Simulation summary

| compound | space group | system | method | remark | calculated min. direct gap [eV] | measured |
|---|---|---|---|---|---|---|
| BaO<sub>9</sub>Pb<sub>2</sub>Zr<sub>3</sub> | Amm2 | +3% strain along the [100] axis, no transverse cell relaxation | PBEsol | - | 3.265 | - |
| BiSbTe3 | R3m | - | MS2 | doubtful: the gap is so narrow that the bands may be crossed or inverted | 0.079 | - |
| Bi<sub>2</sub>LaLi<sub>3</sub> | P-3m1 | -1% isotropic strain within the (0001) plane | RPBE | - | 0.746 | - |
| NbO<sub>4</sub>Sc | Cmmm | shear strain of +3.6% between the [100] and [001] directions | GW (G0W0 from LDA) | - | 3.640 | unstrained NbO4Sc (monoclinic wolframite-type, P2/c): band gap 4.8 eV (powder, UV-vis diffuse reflectance) |
| O<sub>6</sub>Sn<sub>2</sub>TiZr | P4mm | - | HSE06 | - | 3.177 | - |
| ordered GaP<sub>0.5</sub>As<sub>0.5</sub> | P3m1 | pressure: 1.5 GPa | WC | - | 0.861 | GaP0.5As0.5 (alloy, F-43m): smallest direct gap 2.04 eV (polycrystal, 1e+17 carriers per cm³, 300 K, electroreflectance) |
| BiSbSeTe<sub>2</sub> | - | isolated sheet, +3.2% in-plane uniaxial strain perpendicular to the shortest lattice vector, other dimensions fixed | HSE06@PBE | - | 1.282 | - |
| HfO<sub>4</sub>Sn | Cm | - | AM05 | - | 2.784 | - |
| Ba<sub>2</sub>O<sub>6</sub>SnZr | P4/mmm | with the lattice vectors of Sr<sub>2</sub>ZrSnO<sub>6</sub> | PBEsol | - | 4.058 | unstrained BaZr0.5Sn0.5O3 (alloy, Pm-3m): band gap 4.2 eV (UV-vis diffuse reflectance at room temperature) |
| ordered Zr<sub>0.25</sub>Ti<sub>0.75</sub>O<sub>2</sub> | P2 | [001] axis strained uniaxially by -0.8% | SCAN | - | 3.247 | - |
| AgRbSe | F-43m | - | PBE0 | - | 1.812 | - |
| PtSSe | P3m1 | biaxially strained by +3% in the (0001) plane, cell otherwise fixed | LDA | doubtful: the gap is so narrow that the bands may be crossed or inverted | 0.431 | - |
| CdGeMgO<sub>6</sub>Si | R3 | - | r²SCAN | - | 3.471 | - |
| carobbiite (FK) | - | biaxially strained by +2.4% in the (001) plane, cell otherwise fixed | PBE | - | 5.987 | unstrained FK (rocksalt, Fm-3m): band gap 10.7 eV |
| Al3GaN4 | Pm-3m | +2.25% biaxial strain in the (001) plane, other dimensions held | PBEsol | - | 1.542 | Al0.75Ga0.25N (alloy, wurtzite, P63mc): band gap 5.25 eV (film, 300 K, deep-UV photoluminescence) |
| TlO4Cl | F-43m | -1.5% biaxial strain in the (001) plane | HSE06 | - | 6.325 | - |
| ordered MoS<sub>1.5</sub>Te<sub>0.5</sub> | Imm2 | biaxially strained by +2.25% in the (010) plane, cell otherwise fixed | PBE+D3(BJ) | - | 0.411 | - |
| ordered Ge<sub>0.25</sub>Si<sub>0.75</sub>O<sub>2</sub> | P3 | -1.2% isotropic strain within the (0001) plane | WC | - | 4.869 | - |
| HfO<sub>2</sub> | - | isolated sheet | LDA | - | 5.182 | - |
| LiNbO<sub>3</sub> | C2/m | - | PBE | - | 3.743 | LiNbO3 (R3c): smallest direct gap 3.9 eV (single crystal, 298 K, direct transition) |
| α-cristobalite GeO<sub>2</sub> | P4<sub>1</sub>2<sub>1</sub>2 | biaxially strained by +1.6% in the (110) plane, cell otherwise fixed | HSE06@PBE | - | 5.294 | unstrained GeO2 (rutile, P42/mnm): band gap 4.68 eV (10 K, optical absorption) |
| zinc-blende ZnSe | F-43m | - | PBE0 | - | 2.840 | band gap 2.67 eV (300 K, direct) |
| ordered GaSe<sub>0.5</sub>S<sub>0.5</sub> | P-6m2 | - | GW (G0W0 from PBE) | - | 2.086 | - |
| ordered InGa0.5Al0.5O3 | #187 | (0001) in-plane biaxial strain of +3.6% | PBE0@PBE | - | 4.209 | - |
| WMoS2Te2 | P3m1 | -0.8% uniaxial strain along [1-100] | HSE06@PBE | - | 1.894 | - |
| K2HF | P4/mmm | +3% biaxial strain in the (110) plane, other dimensions held | r²SCAN | - | 4.545 | - |
| GeIn<sub>2</sub>O<sub>7</sub>Si | Cm | - | HSE03 | - | 4.077 | - |
| pyrochlore-type La<sub>2</sub>O<sub>7</sub>Zr<sub>2</sub> | - | [001] axis strained uniaxially by +1.5% | HSE06 | - | 5.558 | - |
| bct Si | I4/mmm | - | HSE06 | doubtful: the step to a band edge, which was taken from another method's bands, may not hold here | 0.967 | Si (phase not stated): smallest direct gap 3.4 eV (4.2 K, at Γ point) |
| HfPtS<sub>4</sub> | P3m1 | - | GW (G0W0 from PBE) | - | 2.252 | - |
| orthorhombic N<sub>2</sub>SiZn | - | - | HSE06@PBE | - | 4.975 | - |
| RbO3Cl | R3m | +1.6% uniaxial strain along [1-100], other dimensions held | PBE | - | 5.362 | - |